DFT results

1. InAlBP3 in P3m1, (11-20) surface, 9.3 Å film: r²SCAN CBM depth below vacuum 4.40 eV
2. CdPb<sub>2</sub>S<sub>3</sub> in P-3m1, Va<sub>Pb</sub><sup>0</sup>, supercell of 24 atoms: HSE calculated max. energy gap near E<sub>F</sub> 1.205 eV
3. delta′-NbN, In<sub>Nb</sub>, sublattice concentration 1/18: PET-OMat-S (machine-learned potential) substitutional energy 4.01 eV
4. In<sub>6</sub>Au<sub>5</sub>CuCo<sub>3</sub> in Cm, distant dopant pair: HISS electronic DOS in a window of about ±0.4 eV centered on the Fermi energy 0.213 states/eV per atom, electron spin polarization in an energy window around E<sub>F</sub> -14.16 %, highest spin magnetic moment among all atomic sites 1.992 Bohr magnetons
5. ordered Zr<sub>0.75</sub>Ti<sub>0.25</sub>As(11-20) slab in P3m1, thickness t = 5.6 Å: GGA-PBEsol E<sub>vac</sub> − E<sub>F</sub> 4.09 eV
6. Nb<sub>3</sub>B<sub>4</sub> in C2/m, Nb-site vanadium (7-fold site), sublattice concentration 1/15: PET-OMAD-S (machine-learned potential) substitutional energy 0.17 eV
7. Hf3Cu6Ga5 in C2/m, neutral Hf vacancy (12-fold site), 28-atom cell: optPBE-vdW electronic DOS in a window of about ±0.4 eV centered on the Fermi energy 0.452 states/eV per atom
8. SrAg6As2 in P4/mmm, In substituting for Ag (site 1 of 3), 1 in 24: r²SCAN electronic DOS in a window of about ±0.4 eV centered on the Fermi energy 0.312 states/eV per atom
9. ordered BaS<sub>0.25</sub>Se<sub>0.75</sub>(11-20) slab in R-3m, thickness t = 6.9 Å: SOGGA ionization potential (IP) 3.50 eV
10. RuBaO<sub>4</sub> in P2<sub>1</sub>/c, S<sub>O</sub> (site 4 of 4), sublattice concentration 1/16: r2SCAN+rVV10 net spin magnetization integrated over the cell 8 Bohr magnetons, highest spin magnetic moment among all atomic sites 0.928 Bohr magnetons
11. Fe2CoPt7Ni4 in P4mm: r²SCAN K<sub>0</sub> 229 GPa
12. CdCl<sub>2</sub> in R-3m, sheet, 1 ML: HSE06@PBE calculated minimum vertical band gap 5.311 eV [experimental value: bulk CdCl2 (R-3m): band gap = 6.4 eV (single crystal, near-normal-incidence reflectance)]
13. wolframite-type InVO4 in P2/c, Hg substituting for In, 1 in 4: SOGGA11 (remark: doubtful: it includes the strain energy of another functional's geometry) substitutional energy 4.26 eV
14. AlInSrTe<sub>4</sub>(100) slab in P4/nbm, thickness t = 8.2 Å: HSE calculated E<sub>g</sub> 2.28 eV
15. InRh<sub>4</sub>Se<sub>8</sub> in I-4m2, Cl<sub>Se</sub> (4-fold site), sublattice concentration 1/16: PET-OMat-S (machine-learned potential) substitutional energy -0.54 eV
16. ordered MgAs<sub>1.75</sub>P<sub>0.25</sub> in P1: TASK effective mass of electrons 0.50 m_0